According to HSE06+D3, MoCeO4Cl [#7] (remark: D3 may have made this false) has a calculated bandgap of 2.71 eV.

According to OFR2, cubic Si3N4 has a longitudinal wave velocity vl of 12.7 km/s, a shear-wave speed of 8.00 km/s and a Debye temperature of 1279 K. When it is measured, the longitudinal speed of sound is 12.55 km/s (cubic spinel (gamma), ceramic, Brillouin scattering) and the transverse speed of sound is 7.84 km/s (cubic spinel (gamma), ceramic, Brillouin scattering). When Si3N4 (phase not stated) is measured, the Debye temperature is 1248 K.

At the r2SCAN meta-GGA level, β-HfB2O5 shows a shear modulus of a randomly oriented polycrystal of 147 GPa, an isotropic modulus of elasticity E of 367 GPa, an aggregate Poisson's ratio of 0.245, a C11 of 420 GPa, a C12 of 146 GPa and a C13 of 110 GPa.

At the BLYP level, InBa2SbSe5 [#36] shows a calculated bandgap of 0.78 eV. Experimentally, it has a band gap of 1.92 eV (powder).

According to r2SCAN meta-GGA, hexagonal La2O2S has an atomic volume of 19.9 Å^3/atom. In experiments on La2O2S (P-3m1), the volume is 19.70 Å³/atom (diffraction).

According to optB86b-vdW, NaNO2 [#44] has a cell parameter a of 3.504 Å, a unit-cell parameter b of 5.436 Å and a cell parameter along the c axis of 5.539 Å. As measured, it has a = 3.518, b = 5.382, c = 5.535 Å (120 K, on the paper's own axes).

According to r2SCAN+rVV10, rock-salt RbCl has a frequency of the highest optical mode at Γ with LO–TO splitting of 179 cm⁻¹ and a Γ-point LO phonon wavenumber of 179 cm⁻¹. In experiments on RbCl (Fm-3m), the zone-centre LO phonon is 171 cm⁻¹ (at 77 or 295 K).

According to optB88-vdW, scheelite-type MoBaO4 has a shear modulus of a randomly oriented polycrystal of 25.9 GPa, an isotropic modulus of elasticity E of 68.4 GPa, an aggregate Poisson's ratio of 0.322, a C11 of 97.8 GPa, a C12 of 57.1 GPa and a C13 of 45.6 GPa.

According to DFT (PBE), KTP-type RbTiO5As (remark: of the electrons alone, at long wavelengths) has a refractive index n of 1.95 and a birefringence δ of 0.100. As measured, it has a refractive index of 1.9643 (single crystal, at 486.13 nm, greatest principal value, 293 K) and a size of the birefringence of 0.0782 (at 1064 nm).

According to DFT (PBE), rock-salt MgS [Fm-3m] has a bulk elastic modulus of 74 GPa. Measurements on it find a bulk modulus of 78.9 GPa.

According to DFT (PBE), beta-SnAg8Se6 (remark: it relaxed far from the starting structure) has a formation energy of -0.15 eV/atom. In experiments on it, the formation enthalpy is -320.4 kJ/mol (298 K, EMF).

At the vdW-DF3-opt2 level, SiB6 [Pm-3m] shows a formation energy of 0.45 eV/atom. Measurements on SiB6 (phase not stated) find a formation enthalpy of -117 kJ/mol.

At the vdW-DF2 level, Ru2VGe [Fm-3m] shows a net magnetization of 0.25 μB per atom.

At the revTPSS level, K3YF6 [P21/c] shows a formation energy of -3.29 eV/atom.

At the r2SCAN meta-GGA level, α-Cs3Sb2Cl9 [P321] shows an atomic volume of 34.0 Å^3/atom. As measured, Cs3Sb2Cl9 (P321) has a volume of 33.68 Å³/atom (diffraction).

According to vdW-DF3-opt2, zinc-blende InSb [F-43m] has a longitudinal wave velocity vl of 3.43 km/s, a shear-wave speed of 1.87 km/s and a Debye temperature of 187 K. When it is measured, the longitudinal speed of sound is 3.4 km/s, the transverse speed of sound is 1.91 km/s (293 K) and the Debye temperature is 203 K.